Task: estimate the GGA-PBE result for monoclinic Co2 Ni1 Pd1 Pt2 (C2/m).
Answer: formation energy -0.05 eV per atom

Task: estimate the r²SCAN+D3(BJ) result for ilmenite-type MgGeO3.
Answer: volume 9.6 Å³ per atom
Experiment gives MgGeO3 (R-3) a volume of 9.67 Å³/atom (diffraction).

Task: estimate the GGA-PBEsol result for monoclinic Hf1 Sn1 Te8 W2 (C2/m).
Answer: mean distance from the Te site to its 3 nearest neighbours 2.818 Å

Task: estimate the GGA-PBEsol result for γ-TiAl (P4/mmm).
Answer: elastic constant C13 91.22 GPa, elastic constant C33 176.7 GPa and elastic constant C44 120.5 GPa

Q: What does GFN1-xTB (tight binding) give for a sheet of Mo2SSe3 (-0.8% biaxial strain in its plane)?
A: The energy relative to the unstrained cell is 1.263 meV/atom and the mean in-plane stress, positive in tension is -0.799 N/m.

Task: estimate the PBE+D3(BJ) result for PbSnO2 (P4mm) (-1% uniaxial strain along [001]).
Answer: mean electron effective mass 0.25 electron masses

Task: estimate the GGA-PBE result for Cr3TaCN3 (P3m1).
Answer: theoretical band gap 0.00 eV

Q: What does GGA-PBE give for tetragonal Al1 Ga3 P4 (P-4m2)?
A: The formation energy is -0.47 eV per atom.

Task: estimate the PBE+D3 result for Li7Cu2N3 (R-3m).
Answer: lowest optical phonon at the zone centre (negative if imaginary) -200.7 cm⁻¹

Task: estimate the GGA-PBEsol result for monoclinic Al3 N4 Sc1 (Cm).
Answer: lowest optical phonon at the zone centre (negative if imaginary) 193.5 cm⁻¹, mean electronic relative permittivity 5.257 and long-wavelength refractive index (mean over directions) 2.293

Task: estimate the GGA-PBEsol result for cubic In3 La1 (Pm-3m).
Answer: bulk modulus 60 GPa

Q: What does PBE+U give for CdMnTi2O6 (R3) (+2.4% shear strain between [11-20] and [0001])?
A: The largest spin moment on one atom is 4.617 μB.

Q: What does r²SCAN give for beta-NiMn?
A: The volume is 12.4 Å³ per atom.
As measured, NiMn (Pm-3m) has a volume of 13.23 Å³/atom (diffraction).

Task: estimate the GGA-PBEsol result for monoclinic As1 Ga1 In3 Sb3 (Cm) (+1.5% uniaxial strain along [100], other dimensions held).
Answer: theoretical band gap 0.00 eV

Q: What does PET-OMAD-S (machine-learned potential) give for trigonal Al1 As2 In1 N4 (P3m1) (remark: without LO-TO splitting)?
A: The highest zone-center phonon frequency is 685 cm⁻¹.

Q: What does GGA-PBE give for tetragonal Hf1 Se2 (P4_2/nmc)?
A: The volume is 23.9 Å³ per atom.